Calculated properties

## magnesium cadmium zinc telluride MgCdZnTe₃ in Imm2, No. 44
optPBE-vdW results
volume: 33.7 Å³ per atom

## cubic potassium tantalum oxide, under biaxial strain of -0.75% in the (110) plane
PBEsol results
volume: 12.6 Å³ per atom
expt.: unstrained KTaO3 (Pm-3m): volume 12.69 Å³/atom (298 K, diffraction)

## Nb-Mo-Ru-Pt compound Nb₂Mo₄RuPt in Pmmm, No. 47
PBEsol results
volume: 15.6 Å³ per atom

## Ga₃Al₂P₂Sb₃ in R3m, No. 160
r²SCAN+D3(BJ) results
volume: 24.9 Å³ per atom

## barium calcium oxide Ba₂CaO₃ in Immm, No. 71
r²SCAN+D4 results
volume: 18.6 Å³ per atom

## RuNi2Cu in P-6m2, -0.75% uniaxial strain along [1-100]
PBEsol results
volume: 11.5 Å³ per atom

## YBiO4 in P2/c
HSE06 results
remark: doubtful: this method may have relaxed the cell to another structure than the given one
volume: 13.0 Å³ per atom

## Ti-Rh-Al compound TiRh₂Al₃ in P4/mmm, No. 123, under biaxial strain of +0.75% in the (001) plane
r²SCAN+rVV10 results
volume: 14.2 Å³ per atom